CsKCAs₂ in Cm, monoclinic, 1/1 SL; DD-r²SCANH; computed band gap 2.9 eV
ordered V₂Al₀.₅In₀.₅C in P3̄m1, trigonal, 2/2 SL; vdW-DF; computed band gap 0.0 eV
VPt in P4/mmm, tetragonal; r2SCAN; V/N 14 Å3/atom; vs observed: volume = 14.08 Å³/atom (diffraction)
NbAs in I4₁md, tetragonal; WC (remark: doubtful: it includes the strain energy of another functional's geometry); E_f -0.7 eV/atom
NiPtAu2Ag4 in Pm, 1 + 1 superlattice; EAM (force field); V/N 16 Å3/atom
Sc₄CoZnAlGa in R3m, rhombohedral, 1/1 SL; SevenNet-0 (machine-learned potential); Debye temperature from elastic constants 257.0 K
V2Ru4ZnSi in P4/mmm, 1 + 1 superlattice; r2SCAN (remark: doubtful: two programs disagree under PBEsol); real refractive index (589 nm) 6.381; k (589 nm) 4.085
Pt₂Co in I4/mmm, tetragonal; r2SCAN; average DOS within approximately ±0.4 eV of the Fermi level 0.762 states/eV per atom; spin polarization near E_F -48.05 %; maximum site-projected spin moment 2.249 Bohr magnetons; μ_orb of the most magnetic element 0.069 Bohr magnetons
Sb2SSe2, sheet, two layers, parallel, Se over Se; HSE06+D3; unit cell dimension a 3.952 angstrom; average nearest-neighbor distance 2.786 angstrom; distance between the outermost atomic planes 16.96 angstrom; center-to-center interlayer distance 10.33 angstrom
ZrTiSi in Pma2, orthorhombic, 2/2 SL; r2SCAN; theoretical density 5.211 g/cc; average nearest-neighbor distance 2.685 angstrom; unit cell dimension a 5.399 angstrom; lattice parameter b 7.361 angstrom; unit-cell parameter c 5.362 angstrom; average distance d_avg from Ti to the 5 nearest atoms 2.721 angstrom
AlNbO4 in Fd-3m; PBEsol; V/N 12 Å3/atom
Hf2RuRh in P4/mmm, 2 + 2 superlattice; PET-OMat-S (machine-learned potential); V/N 17 Å3/atom
Hf4RuRh3 in Amm2; PBEsol; average DOS within approximately ±0.4 eV of the Fermi level 0.452 states/eV per atom
ordered MgSi₀.₅Ge₀.₅O₃ in Amm2, orthorhombic, 2/2 SL; r2SCAN; V/N 9 Å3/atom
CrMoGe₂O₄ in R3̄m, rhombohedral, 1/1 SL; BEEF-vdW; net magnetic moment μ 0.4 μ_B/atom
1T-HfTe2 in P-3m1; HSE06+D3(BJ) (remark: doubtful: it includes the strain energy of another functional's geometry); E_f -0.9 eV/atom
ordered AgBr₀.₅I₀.₅, 2D form, bilayer, 0° twist, I at the hollow site; LDA (remark: doubtful); E_vac − E_VBM 6.2 eV
V₂Ru₃Ir₃ in R3̄m, rhombohedral, 1/1 SL; SOGGA; average DOS within approximately ±0.4 eV of the Fermi level 0.808 states/eV per atom
Ba2Mg4Au2ZnCd in P4mm, 1 + 1 superlattice; HSEsol+SOC; computed band gap 0.0 eV
HfTiC in R-3m, 2 + 2 superlattice; r2SCAN; E_f -0.8 eV/atom
Ti₆MoFe in Pm3̄, cubic; HSE06; average DOS within approximately ±0.4 eV of the Fermi level 1.329 states/eV per atom
ordered Hf₀.₅Zr₀.₅CuSn₀.₅Si₀.₅P in Pmm2, orthorhombic, 1/1 SL; r2SCAN; V/N 16 Å3/atom
ordered Mg₀.₅Zn₀.₅O in P4/mmm, tetragonal, 3/3 SL; rigid-ion Morse (force field); V/N 9 Å3/atom
Nb₂V₂Pt in P2/m, monoclinic, 1/1 SL; OFR2 (remark: doubtful: it includes the strain energy of another functional's geometry); E_f -0.2 eV/atom
Al2Ga2Se3STe2 in Pm, 2 + 2 superlattice; SevenNet-l3i5 (machine-learned potential); V/N 29 Å3/atom
delafossite AgInO₂ in R3̄m, rhombohedral; r2SCAN; effective mass of electrons 0.31 m₀
B1 InN; rev-vdW-DF2; E_f 0.2 eV/atom; vs observed: InN (wurtzite, P63mc): formation enthalpy = -4.6 kcal/mol (298 K)
NbMoAs₂ in Pc, monoclinic, 2/2 SL; r2SCAN; theoretical density 8.348 g/cc; average nearest-neighbor distance 2.579 angstrom; unit cell dimension a 4.827 angstrom; lattice parameter b 4.827 angstrom; unit-cell parameter c 6.272 angstrom; ∠(a, c) of the conventional cell 112.8 deg
ordered CsTe₀.₅Se₀.₅S₂ in P1, triclinic; HSEsol; computed band gap 1.9 eV
BaLiCuO₂ in P4̄m2, tetragonal, 2/2 SL; MS2 (remark: doubtful: it includes the strain energy of another functional's geometry); E_f -1.7 eV/atom
ScInTe₂ in P3̄m1, trigonal, 3/3 SL; optPBE-vdW; E_f -0.8 eV/atom
Zr₂Al₃ in Fdd2, orthorhombic; MACE-MPA-0 (machine-learned potential); V/N 19 Å3/atom